1. ZnNaKO<sub>2</sub> in C2/c: PBEsol computed largest gap near E<sub>F</sub> 1.828 eV, computed energy gap between occupied and unoccupied states 1.828 eV
2. CdPb<sub>2</sub>SSe<sub>2</sub> in Imm2, neutral Cd self-interstitial, 30 atoms per supercell: HSE06 computed largest gap near E<sub>F</sub> 0.284 eV, computed energy gap between occupied and unoccupied states 0.284 eV
3. YLaK<sub>2</sub>O<sub>4</sub> in P2/m, Rb-for-K substitution (site 2 of 2), site fraction 1/8: sX-LDA computed largest gap near E<sub>F</sub> 4.705 eV, computed energy gap between occupied and unoccupied states 4.705 eV
4. Fe<sub>2</sub>BaP<sub>2</sub>O<sub>8</sub> in R-3, Sn-for-P substitution, Sn doping level: 12.5%: MS-B86bl computed largest gap near E<sub>F</sub> 0.416 eV, computed energy gap between occupied and unoccupied states 0.000 eV; vs experiment: undoped Fe2BaP2O8 (R-3): optical gap = 1.5 eV (optical spectroscopy)
5. MgGeP<sub>2</sub> in I-42d, Mo-for-Ge substitution, site fraction 1/10: DD-r2SCANH (remark: doubtful) computed largest gap near E<sub>F</sub> 1.039 eV; vs experiment: undoped MgGeP2 (sphalerite, F-43m): band gap = 2.0 eV
6. SnGa<sub>2</sub>Mg<sub>3</sub>O<sub>8</sub> in Cm, Cu-for-Mg substitution (site 1 of 3), site fraction 1/6: r2SCAN+D3(BJ) computed largest gap near E<sub>F</sub> 0.855 eV, computed energy gap between occupied and unoccupied states 0.855 eV
7. GaHgTeI, freestanding sheet: r2SCAN+rVV10 computed largest gap near E<sub>F</sub> 1.912 eV, computed energy gap between occupied and unoccupied states 1.912 eV
8. Ga<sub>3</sub>Cu<sub>3</sub>Se<sub>2</sub>Te<sub>4</sub> in Cc, Sb-for-Se substitution (site 1 of 2), site fraction 1/4: TM computed largest gap near E<sub>F</sub> 0.291 eV, computed energy gap between occupied and unoccupied states 0.000 eV
9. Mg2CdZnO4 in Pm, Ag substituting for Cd (site 1 of 2), 1 in 4: HSE06 (remark: doubtful) computed largest gap near E<sub>F</sub> 1.106 eV
10. wurtz-stannite CdAg<sub>2</sub>SiS<sub>4</sub>, Mg-for-Cd substitution, site fraction 1/4: HISS computed largest gap near E<sub>F</sub> 2.877 eV, computed energy gap between occupied and unoccupied states 2.877 eV; vs experiment: undoped CdAg2SiS4 (Pmn21): band gap = 2.56 eV (powder, diffuse reflectance)
11. GeO<sub>2</sub> in I-4: rMS-RPBEl computed largest gap near E<sub>F</sub> 4.321 eV, computed energy gap between occupied and unoccupied states 4.321 eV; vs experiment: GeO2 (rutile, P42/mnm): band gap = 4.6 eV
12. Pb<sub>4</sub>S<sub>2</sub>SeTe in P-1, neutral Pb-site vacancy (next to 3 S and 3 Se), 32 atoms per supercell: r2SCAN computed largest gap near E<sub>F</sub> 1.033 eV, computed energy gap between occupied and unoccupied states 0.000 eV